Simulation summary

When GaBAs2 (P-4m2) (-3.6% uniaxial strain along [110]) is calculated with SCAN, the atomic volume is 17.6 A^3/atom.
When ScPt2Sn (Fm-3m, No. 225) is calculated with r2SCAN, the atomic volume is 17.8 A^3/atom. Experiment gives ScPt2Sn (Fm-3m) a volume of 17.28 Å³/atom (diffraction).
We ran PBEsol on Ru3Ag (P4/mmm, No. 123) and found that its atomic volume is 14.2 A^3/atom.
When AlBAs2 (P-4m2, No. 115) (-0.5% uniaxial strain along [100]) is calculated with optB88-vdW, the atomic volume is 18.6 A^3/atom.
We ran PBEsol on B2 YIr (Pm-3m) and found that its atomic volume is 19.4 A^3/atom. In the lab, YIr (Pm-3m) shows a volume of 19.65 Å³/atom (diffraction).
We ran PET-OMAD-S (machine-learned potential) on ordered MgSe0.5S0.5 (P4/mmm, No. 123) and found that its atomic volume is 18.8 A^3/atom.
When Ge2Si (I41/amd) is calculated with r2SCAN, the atomic volume is 21.9 A^3/atom.
We ran r2SCAN on beta-Sn (I41/amd) and found that its atomic volume is 27.6 A^3/atom. Measurements on it find a volume of 27.05 Å³/atom (diffraction).
When L12 Ni3Ge (Pm-3m, No. 221) (+0.8% uniaxial strain along [111]) is calculated with PBE, the atomic volume is 11.5 A^3/atom.
When ordered HgSe0.5S0.5 (P-4m2, No. 115) is calculated with Stillinger-Weber (force field), the atomic volume is 26.6 A^3/atom.
When sodium indate (R-3m, No. 166) (+1.2% biaxial strain in the (0001) plane) is calculated with SevenNet-l3i5 (machine-learned potential), the atomic volume is 13.2 A^3/atom.
When zinc-blende boron phosphide is calculated with PBE, the atomic volume is 11.7 A^3/atom. As measured, it has a volume of 11.68 Å³/atom (diffraction).